Calculated properties

hexagonal Pb₃Si₃N₈ (P6̄), +1.6% biaxial strain in the (0001) plane by HSE06 hybrid DFT -> atomic volume 14.1 Å³/atom
trigonal magnesium cadmium mercury selenide (MgCdHg₂Se₄) (P3m1), -2% biaxial strain in the (0001) plane by PET-OMAD-S (machine-learned potential) -> atomic volume 27.4 Å³/atom
monoclinic CH₂Br₂ (C2/c) by r²SCAN+D3(BJ)-ATM -> atomic volume 18.3 Å³/atom
trigonal SrAlGeH (P3m1), +2% biaxial strain in the (10-10) plane by SevenNet-0 (machine-learned potential) -> atomic volume 20.3 Å³/atom
tetragonal Cu-Mo compound CuMo₈ (I4/mmm) by r2SCAN meta-GGA -> atomic volume 15.3 Å³/atom
rhombohedral magnesium scandium bismuth oxide (Mg₂ScBiO₆) (R3) by MACE-MPA-0 (machine-learned potential) -> atomic volume 12.0 Å³/atom
rhombohedral GaAl₃P₃As (R3m) by DFT-LDA -> atomic volume 20.6 Å³/atom
monoclinic ruthenium palladium platinum germanide (RuPdPt₆Ge₄) (Pm) by optPBE-vdW -> atomic volume 15.9 Å³/atom
monoclinic Ge₃Si₂C (Cm), +1% biaxial strain in the (001) plane by DFT (PBEsol) -> atomic volume 17.8 Å³/atom
trigonal magnesium beryllium cadmium telluride (Mg₂BeCd₃Te₆) (P3m1), -1.5% biaxial strain in the (0001) plane by DFT (PBEsol) -> atomic volume 31.4 Å³/atom
tetragonal Rh-Co-Ni-Al compound RhCo₂Ni₂Al₅ (P4/mmm) by MACE-MPA-0 (machine-learned potential) -> atomic volume 12.2 Å³/atom
monoclinic Fe-Co-Pt compound FeCo₆Pt₇ (C2/m), +1% biaxial strain in the (001) plane by EAM (force field) -> atomic volume 13.0 Å³/atom
Ba2YInAg2S2Se4 (C2/m), +1.5% uniaxial strain along [100] by MACE-MPA-0 (machine-learned potential) -> atomic volume 26.6 Å³/atom
Heusler NbCo2Al (Fm-3m) by LAK -> atomic volume 13.7 Å³/atom
RbKAg2Te2 (P-3m1) by r2SCAN meta-GGA -> atomic volume 33.1 Å³/atom
hexagonal Sr-Ag-Sn compound SrAg₂Sn₃ (P6/mmm) by PET-OMat-S (machine-learned potential) -> atomic volume 27.2 Å³/atom
tetragonal ordered Hg₀.₆Zn₀.₄S (I4̄m2) by Stillinger-Weber (force field) -> atomic volume 22.8 Å³/atom
monoclinic La-Ir-Pt-Cd compound La₂Ir₅PtCd (Cm), at 5 GPa by PET-OMAD-S (machine-learned potential) -> atomic volume 18.5 Å³/atom
rhombohedral yttrium oxide (Y₂O₃) (R3̄c) by r2SCAN meta-GGA -> atomic volume 14.6 Å³/atom [experiment: Y2O3 (Ia-3): volume 14.90 Å³/atom (295 K, diffraction)]
trigonal RbNiO₆I (P312) by revTPSS -> atomic volume 15.6 Å³/atom
orthorhombic In₃BP₂As₂ (Cmm2) by HSE06 hybrid DFT -> atomic volume 22.6 Å³/atom
cubic chromium cobalt sulfide (CrCo₃S₄) (P4̄3m), +1% biaxial strain in the (001) plane by optB88-vdW -> atomic volume 17.1 Å³/atom
orthorhombic lanthanum yttrium arsenide (LaY₃As₄) (Cmmm) by r2SCAN meta-GGA -> atomic volume 26.0 Å³/atom
NbFeNi (Pma2) by MACE-MPA-0 (machine-learned potential) -> atomic volume 13.2 Å³/atom